Fe (space group I4/mmm, No. 139), +2% biaxial strain in the (001) plane, other dimensions held
functional: SCAN
net magnetic moment: 0.00 μB/atom
measured: Fe (bct, I4/mmm): saturation moment per atom = 2.2 μB (40 K, 0.8 nm film on MgO(001), Au capped, polarised neutron reflection)

NaTl-type LiAl
functional: GGA-PBE
remark: without LO-TO splitting
highest zone-center phonon frequency: 361 cm-1

LiMg6GaO8 (space group P4/mmm, No. 123), +2% uniaxial strain along [110]
functional: vdW-DF-cx
hole mass (harmonic mean over directions): 1.440 m_e

KFeCl4 (space group P21/c, No. 14), no spin
functional: GGA-PBEsol
remark: doubtful: it relaxed to a cell whose proportions differ from the given one's by over 8%
volume: 26.0 Å³/atom
measured: KFeCl4 (P21): volume = 29.37 Å³/atom (293 K, diffraction)

Cu2PbO2 (space group C2/c, No. 15), -2.25% biaxial strain in the (010) plane, other dimensions held
functional: HSE
calculated smallest direct gap: 1.645 eV
measured: unstrained Cu2PbO2 (C2/c): band gap = 1.7 eV (powder, optical measurement)

4H-Au (space group P63/mmc, No. 194)
functional: PET-OMat-S (machine-learned potential)
lowest optical phonon at the zone centre (negative if imaginary): 20.67 cm⁻¹

ScLuO3 (space group P3m1, No. 156), +2.4% biaxial strain in the (0001) plane, other dimensions held
functional: GGA-PBEsol
remark: without LO-TO splitting
highest zone-center phonon frequency: 534 cm-1

Al4TeSeS2 (space group P3m1)
functional: optB88-vdW
hole mass (harmonic mean over directions): 0.321 m_e

AuCu3-type ScIn3 (space group Pm-3m)
functional: PW91
longitudinal speed of sound in a polycrystal: 3.478 km/s
transverse speed of sound in a polycrystal: 1.738 km/s
elastic Debye temperature: 202.9 K

Sn2Si4C5Ge (space group Cm, No. 8), +4.5% shear strain between [010] and [100]
functional: PET-OMAD-S (machine-learned potential)
energy relative to the unstrained cell: 7.336 meV/atom
shear stress: 3.862 GPa

MnZnAl4Te8 (space group C2), -1% biaxial strain in the (001) plane
functional: MACE-MPA-0 (machine-learned potential)
volume: 31.7 Å³/atom

Ga5N2Sb2As (space group C2)
functional: WC
remark: doubtful: it includes the strain energy of another functional's geometry
formation energy: -0.09 eV/atom